Simulation summary

Crystal; Symmetry; System; Functional; Remark; Result; experiment
La2YPt4Ga3 intermetallic; C222; V_Pt^0 (site 3 of 3), 30-atom host supercell; DFT-HSE06; -; density of states within about 0.4 eV of the Fermi level 0.532 states/eV per atom; -
Co3NiCu2 intermetallic; Pm; -; EAM (force field); -; volume 11 Å³ per atom; -
Au8Cu6InGa; Cmmm; -; SevenNet-l3i5 (machine-learned potential); doubtful: it relaxed to a cell whose proportions differ from the given one's by over 8%; energy of formation -0.1 eV per atom; -
Mg2AgAlSe4; I-42m; (100) surface, 14.9 Å film; DFT-HSE06; -; calculated smallest direct gap 2.171 eV; -
ordered Mg0.25Hg0.5Zn0.25Te; R3m; (11-20)-oriented surface, film 6.8 angstroms in thickness; vdW-DF-cx; -; electron affinity 3.7 eV; -
ordered Sc0.4In0.6N; R3m; (11-20)-oriented surface, film 5.2 angstroms in thickness; DFT-PBEsol; -; ionization potential 4.5 eV; -
TiPdNiAu intermetallic; I-4m2; (100)-oriented surface, film 7.7 angstroms in thickness; r2SCAN+rVV10; -; density of states within about 0.2 eV of the Fermi level 0.872 states/eV per atom; -
beryllium mercury sulfide BeHgS2; P-4m2; Al_Be, sublattice concentration 1/8; vdW-DF3-opt2; doubtful: it includes the strain energy of another functional's geometry; substitution energy 0.5 eV; -
UPtGa5; P4/mmm; -; DFT-PBEsol; not the ground state; "lattice constant a 4.293 Å; lattice constant c 6.730 Å"; a = 4.341, c = 6.813 Å (HoGa5Co type)
Zr2Ta3Ge4; P21/c; (010) surface, 10.4 Å film; DFT-r2SCAN; -; "mean distance to the nearest neighbour 2.635 Å; distance between the film's outermost nuclei 9.139 Å; shortest distance between two atoms 2.513 Å"; -
SrZnSn intermetallic; P6_3/mmc; -; DFT (LDA); -; density of states within about 0.4 eV of the Fermi level 0.312 states/eV per atom; -
Mg4AlSn intermetallic; P4/mmm; Hg_Al, sublattice concentration 1/4; HSEsol; -; density of states within about 0.4 eV of the Fermi level 0.271 states/eV per atom; -
ordered Mg0.5Cd0.5In2O4; R3m; V_In^0 (4-fold site), 28-atom host supercell; DFT-PBEsol; -; "net spin moment of the cell 3 μB; largest spin moment on one atom 0.517 μB"; -
Al4Ga2AsSb5; P3m1; V_Sb^0 (site 2 of 5), supercell size: 36 atoms, reference: pure elements; PET-OMat-S (machine-learned potential); -; defect formation energy 3.0 eV; -
ordered CdSe0.2Te0.8; Imm2; (010)-oriented surface, film 11.3 angstroms in thickness; DFT-HSE06; -; calculated band gap 1.9 eV; bulk CdSe0.2Te0.8 (alloy, F-43m): band gap 1.43 eV (photoluminescence)
ordered Ga0.8Al0.2As0.6Sb0.4; R3m; -; DFT-r2SCAN; -; volume 25 Å³ per atom; -